## L12 Pd₃Ti
RPA@r²SCAN results
ΔEf: -0.7 eV per atom
experimental value: Pd3Ti (P63/mmc): formation enthalpy -260 kJ/mol

## NaRhS2 (space group R-3m)
DFT-LDA results
remark: doubtful: it includes the strain energy of another functional's geometry
ΔEf: -0.7 eV per atom

## SnCSi3 (space group Cm)
PET-OMAD-S (machine-learned potential) results
ΔEf: 0.3 eV per atom

## TaHfVN3 (space group P-6)
optB88-vdW results
remark: doubtful: it includes the strain energy of another functional's geometry
ΔEf: -1.3 eV per atom

## KNaNb2O6 (space group R3m)
MACE-MPA-0 (machine-learned potential) results
ΔEf: -2.6 eV per atom

## tantalum tungsten molybdenum nitride Ta₂W₂MoN₅ (space group P3m1, #156)
DFT-LDA results
ΔEf: -1.0 eV per atom

## CN₃Zr₄ (space group Amm2, #38)
DFT (PBEsol) results
ΔEf: -1.2 eV per atom

## tin bismuth sulfide SnBi₄S₇ (space group P3̄m1, #164)
DFT-LDA results
ΔEf: -0.5 eV per atom

## ZrWGeSi3 (space group P4mm)
r²SCAN+SOC results
ΔEf: -0.2 eV per atom

## rhodium cobalt phosphide RhCoP (space group P4/nmm, #129)
PET-OMat-S (machine-learned potential) results
ΔEf: -0.6 eV per atom

## zirconium tantalum nitride Zr₃TaN (space group Pm3̄m, #221)
HSE06 hybrid DFT results
ΔEf: -0.7 eV per atom

## silver gold sulfide Ag₃AuS₂ (space group R32, #155)
DFT (PBEsol) results
ΔEf: 0.0 eV per atom

## GaInSe2 (space group R3m)
r2SCAN meta-GGA results
ΔEf: -0.5 eV per atom

## lutetium nitride Lu₃N₂ (space group P3̄m1, #164)
r²SCAN+SOC results
ΔEf: -1.6 eV per atom

## OSbTa (space group P2₁/c, #14)
DFT (PBEsol) results
ΔEf: -1.0 eV per atom

## ZnAlAsS (space group R3m)
r2SCAN meta-GGA results
ΔEf: -0.8 eV per atom

## potassium zinc antimonide KZnSb (space group P6₃/mmc, #194)
rVV10 results
remark: doubtful: it includes the strain energy of another functional's geometry
ΔEf: -0.4 eV per atom

## ILaO (space group P4/nmm, #129)
r²SCAN+D4 results
remark: doubtful: it includes the strain energy of another functional's geometry
ΔEf: -3.3 eV per atom

## intermetallic Mg₂NiIr (space group Fm3̄m, #225)
HSE06 hybrid DFT results
remark: doubtful: it includes the strain energy of another functional's geometry
ΔEf: -0.3 eV per atom

## Br₂NbTe₂ (space group P1̄, #2)
r²SCAN+D3(BJ)-ATM results
ΔEf: -0.8 eV per atom

## AgSn2Bi3 (space group Cc)
PET-MAD-S 1.6 (machine-learned potential) results
ΔEf: 0.1 eV per atom

## intermetallic La₂Rh (space group Pnnm, #58)
DFT (PBEsol) results
ΔEf: -0.5 eV per atom

## cadmium lead sulfide CdPb₄S₅ (space group Immm, #71)
DFT-LDA results
ΔEf: -0.6 eV per atom

## lanthanum carbide La₂C (space group P3̄m1, #164)
r2SCAN meta-GGA results
ΔEf: -0.3 eV per atom